According to r2SCAN+rVV10, Hf$_2$NbS$_8$Ta [P3m1] has a C33 of 42.28 GPa, a C44 of 12.99 GPa and a ν$_H$ of 0.216.
At the HSE level, COV$_2$ [P6$_3$/mmc] shows an E$_f$ of -1.26 eV per atom.
According to EAM (force field), Ag$_3$Pt$_2$Ti$_3$ [R-3m] has a cell volume per atom of 16.5 Å3/atom.
According to DFT-LDA, ferruccite (BF$_4$Na) (+2.4% [001] uniaxial strain, lateral dimensions fixed) has a calculated band gap of 7.96 eV.
According to HSE, BeMg3S2Se2 [R3m] (-1.5% biaxial strain in the (10-10) plane) has a calculated lowest direct bandgap of 3.536 eV, a directionally averaged hole effective mass (harmonic mean) of 0.616 m0, a strain energy per atom of 2.643 meV/atom and an average in-plane stress (tensile positive) of -1.058 GPa.
At the evGW0@r2SCAN level, delta-O$_5$PV (uniaxially strained by +1% along [001]) shows a calculated band gap of 4.41 eV.
At the PET-OMat-S (machine-learned potential) level, Ag$_2$Bi$_2$CsRb$_3$ [Pm] shows a frequency of the lowest Γ-point optical mode (negative values denote imaginary frequencies) of 28.59 cm^-1.
According to r²SCAN, Ga10N8AsP [C222] has a density of electronic states g(E) within roughly 0.4 eV on either side of the Fermi level of 0.050 states/eV per atom.
According to r²SCAN, Al$_5$HfNi$_2$ [I4/mmm] ((001) plane strained biaxially by -1.5%) has a cell volume per atom of 14.0 Å3/atom.
According to HSE, BiS$_6$ScY$_2$ [C2/m] has a calculated band gap of 1.33 eV.
According to v2-sregTM, Br$_4$Fr$_3$K [Cmmm] (+3% [010] uniaxial strain, lateral dimensions fixed) (remark: doubtful) has a directionally averaged hole effective mass (harmonic mean) of 1.554 m0.
At the HSEsol level, Zn4CoIr7 [C2] shows a calculated band gap of 0.00 eV.
According to revTPSS, Rb2SnSe2O8 [R-3m] has a directionally averaged hole effective mass (harmonic mean) of 2.411 m0.
At the MS-B86bl level, Ge$_2$NiZr [P4/nmm] (remark: doubtful) shows a density of electronic states g(E) within roughly 0.2 eV on either side of the Fermi level of 0.626 states/eV per atom.
According to GGA-PBEsol, CoMgRuZr [F-43m] (at the lattice parameters of ZrRuCoAl) has an average nearest-neighbor distance ⟨d$_{NN}$⟩ of 2.648 angstrom and an average Mg-site bond length (8 nearest neighbors) of 2.648 angstrom.
At the PET-OMat-S (machine-learned potential) level, Cu$_3$RuTi$_5$ [I-4m2] (remark: without LO-TO splitting) shows a highest-frequency Γ mode without LO–TO splitting of 301 cm^-1.
According to r²SCAN, Mo$_6$Nb [Fmmm] has a ρ$_{calc}$ of 9.958 g/cc, an average nearest-neighbor distance ⟨d$_{NN}$⟩ of 2.721 angstrom, a length of lattice vector a of 3.168 angstrom, a lattice constant b of 4.481 angstrom, a length of lattice vector c of 31.41 angstrom and an average Nb-site bond length (8 nearest neighbors) of 2.777 angstrom.
At the GGA-PBEsol level, AsCu$_3$S$_3$Se [Ama2] shows an E$_f$ of -0.21 eV per atom.
According to MVS, AlGaInSb$_3$ [P1] (ordered Cm structure) (remark: doubtful: the cells may differ in a second way, such as a distortion that only some of them made, so their differences needn't come from the stated change) has a density of electronic states g(E) within roughly 0.4 eV on either side of the Fermi level of 0.390 states/eV per atom.
According to MACE-MPA-0 (machine-learned potential), AgCuSe$_3$ [C2] (remark: without LO-TO splitting) has a highest-frequency Γ mode without LO–TO splitting of 217 cm^-1.
According to r²SCAN, Bi$_2$Sb$_6$Sn$_3$ [R3m] has a length of lattice vector a of 4.412 angstrom, a length of lattice vector c of 60.69 angstrom, a ρ$_{calc}$ of 7.327 g/cc, an average nearest-neighbor distance ⟨d$_{NN}$⟩ of 3.011 angstrom, a distance from bismuth to the closest atom in its first coordination shell of 3.026 angstrom and a distance from bismuth to the furthest atom in its first coordination sphere of 3.428 angstrom.
According to GGA-PBEsol, BeLi$_2$MgN$_2$ [R3m] has a ρ$_{calc}$ of 2.417 g/cc, an average nearest-neighbor distance ⟨d$_{NN}$⟩ of 1.873 angstrom, a length of lattice vector a of 3.308 angstrom, a length of lattice vector c of 16.36 angstrom and an average Be-site bond length (10 nearest neighbors) of 2.133 angstrom.
According to PBEsol+DMFT, Cl$_6$Mn$_2$Pb [P-31m] (uniaxially strained by -2% along [0001]) has a max. long-lived d moment (PM state) of 4.851 Bohr magnetons and a max. d-shell μ$_{inst}$ of 4.865 Bohr magnetons.
At the RPA@r2SCAN level, ScPt2Ag [P4/mmm] shows an E$_f$ of -0.83 eV per atom.
According to GGA-PBEsol, AlGaV2O8 [P-1] has a m$_e$* of 2.34 m0.
According to mTASK, Ag3CuS2 [I41/a] (-1.6% biaxial strain in the (001) plane) has a directionally averaged hole effective mass (harmonic mean) of 0.690 m0.
At the HSE level, Cu$_2$In$_3$Sn$_2$ [C2/m] shows a calculated band gap of 0.00 eV.
According to TPSS, AuBr$_4$CsRb [Pmmm] has a density of electronic states g(E) within roughly 0.2 eV on either side of the Fermi level of 0.455 states/eV per atom.
According to DFT-LDA, Ni$_3$Ti$_5$ [P4/mmm] ((001) plane strained biaxially by +2.4%) has a density of electronic states g(E) within roughly 0.2 eV on either side of the Fermi level of 1.129 states/eV per atom.
According to r2SCANh, monoclinic N$_3$Na has a calculated band gap of 5.11 eV.
At the r²SCAN level, HfZr4N5 [I4/mmm] (+1.2% biaxial strain in the (001) plane) shows a cell volume per atom of 12.2 Å3/atom.
According to r²SCAN, Cu [Fm-3m] has a cell volume per atom of 11.5 Å3/atom. Experiment gives Cu (Fm-3m) a volume of 11.58 Å³/atom (diffraction).